Computed values

trigonal Ti2NbBa3O9 (P-3m1), neutral titanium vacancy defect, 30-atom simulation cell, with respect to the elemental phases by DFT-PBEsol => energy of formation 10.2 eV
trigonal VCrTlI6 (P312), (11-20) face, slab thickness = 14.2 Å by hybrid DFT (HSE06) (remark: doubtful: it includes the strain energy of another functional's geometry) => surface energy σ 0.2 J/m^2
monoclinic Pt3S3TeSe2 (Cm) by BEEF-vdW => calculated band-gap energy 0.2 eV
Fe2Co3, (0001) film, about 8 Å thick ({111} on the underlying cubic axes), with Ni for the outermost Co by hybrid DFT (HSE06) => calculated band-gap energy 0.0 eV
orthorhombic Fe2CrMgB4 (Pmmm), carbon-on-boron substitution (3-fold site), 1 out of 16 by r2SCAN+rVV10 (remark: doubtful: the run may have ended in a false, metastable or unconverged electronic or spin state) => energy of substitution 2.3 eV
Pd4Ag3 (I4/mmm), (001) surface, 14.0 Å film by SG4 => work function 4.3 eV
triclinic Cr2MnSe4 (P-1) by PBE0-1/3 => calculated widest gap in the density of states around EF 2.245 eV, calculated energy separation between the highest filled and lowest empty states 2.245 eV, highest spin moment of any atom 4.459 Bohr magnetons
monoclinic Ga2In3N2Sb3 (C2) by SevenNet-l3i5+D3(BJ) (machine-learned potential) => mean atomic volume 24 Å³ per atom
ZrTiO4 (P-421m), (100) surface, 11.8 Å film by OFR2 => CBM depth below vacuum 4.5 eV
hexagonal GaFe6Mn (P-6m2) by DFT (LDA) (remark: doubtful: it includes the strain energy of another functional's geometry) => ΔEf -0.1 eV/atom
triclinic Al3Ag7 (P-1) by DFT (LDA) => density of electronic states g(E) within roughly 0.4 eV on either side of the Fermi level 0.266 states/eV per atom
CsCl-type cobalt monosilicide (Pm-3m), niobium-on-cobalt substitution, 6.25% Nb-doped by HSE03 => density of electronic states g(E) within roughly 0.4 eV on either side of the Fermi level 0.168 states/eV per atom, DOS spin polarization near EF 27.61 %
tetragonal NbZr2Sb (P4/mmm) by DFT-PBEsol => C33 227.8 GPa, C44 64.16 GPa, Poisson's ratio (Hill) 0.287, longitudinal sound speed in the polycrystalline material 5.180 km/s, polycrystalline transverse sound velocity 2.831 km/s, Debye temperature derived from elastic moduli 343.9 K
tetragonal SnCdPb2Te4 (P4mm), neutral tin on the lead site (site 2 of 2), 32-atom simulation cell, with respect to the elemental phases by hybrid DFT (HSE06) (remark: doubtful: it includes the strain energy of another functional's geometry) => energy of formation 0.4 eV
rhombohedral Cu3Pt4 (R3), neutral platinum on the copper site, supercell size: 28 atoms by DFT (r2SCAN) => average outward displacement of the defect's nearest neighbors 0.028 angstrom, maximum atomic displacement in the host lattice 0.059 angstrom
monoclinic In2Bi2STe5 (P2/m) by DFT (LDA) => calculated band-gap energy 0.0 eV
triclinic Ag2Au10Ca (P-1), zinc-on-silver substitution, 1 out of 4 by PET-MAD-S 1.6 (machine-learned potential) => energy of substitution -0.7 eV
A15 IrNb3 by DFT (r2SCAN) => lattice parameter a 5.150 angstrom; vs expt.: a = 5.135 Å (experimental value quoted from ICSD 640833)
orthorhombic InAg2 (Cmcm), (001) face, slab thickness = 4.8 Å by r2SCAN+SOC => calculated band-gap energy 0.0 eV
monoclinic Ta2Cr2C3 (C2/m) by PET-OMat-S (machine-learned potential) => ΔEf -0.4 eV/atom
tetragonal AuTa3 (P4/mmm) by r2SCAN+rVV10 => density of electronic states g(E) within roughly 0.2 eV on either side of the Fermi level 0.864 states/eV per atom, average electron speed at the Fermi level 3.770 10⁵ m/s
monoclinic Zn5Ag2Au5 (C2/m), cadmium-on-gold substitution (next to 4 Ag, 2 Au and 6 Zn), 1 out of 15 by DFT (r2SCAN) => energy of substitution 0.4 eV
orthorhombic La3PAs2 (Immm), (001) face, slab thickness = 19.3 Å by DFT (r2SCAN) => surface energy σ 1.2 J/m^2
MgZnO2 (P3m1) by DFT-PBEsol => mean atomic volume 12 Å³ per atom
hexagonal RhRu3 (P63/mmc), copper-on-ruthenium substitution, 1 out of 18 by DFT (r2SCAN) => energy of substitution 0.6 eV
cubic AlLiRb2H6 (Fm-3m) by DFT-PBEsol => calculated widest gap in the density of states around EF 2.175 eV, calculated energy separation between the highest filled and lowest empty states 2.175 eV
trigonal Al3Pt2Y (P-3m1), zinc-on-aluminum substitution, 1 out of 27 by optB88-vdW (remark: doubtful: it includes the strain energy of another functional's geometry) => energy of substitution 0.6 eV
triclinic VBiMnO5 (P-1), molybdenum-on-vanadium substitution, 1 out of 4 by DFT-PBEsol => net spin magnetization integrated over the cell 1 Bohr magnetons, highest spin moment of any atom 3.963 Bohr magnetons
Y2RuCo, (110) film, about 7 Å thick, with Pt for the outermost Co by DFT (r2SCAN) (remark: doubtful) => work function 3.6 eV
hexagonal trinickel carbide (P6322), (11-20) face, slab thickness = 11.3 Å by DFT (r2SCAN) => surface energy σ 2.5 J/m^2
trigonal PtAs (P-3m1), neutral arsenic vacancy defect, in the arsenic-rich limit, using a cell of 36 atoms by N12 (remark: doubtful: it includes the strain energy of another functional's geometry) => energy of formation 2.8 eV
monoclinic zinc molybdenum oxide (C2/c) by DFT (r2SCAN) => median optical transition energy 6.245 eV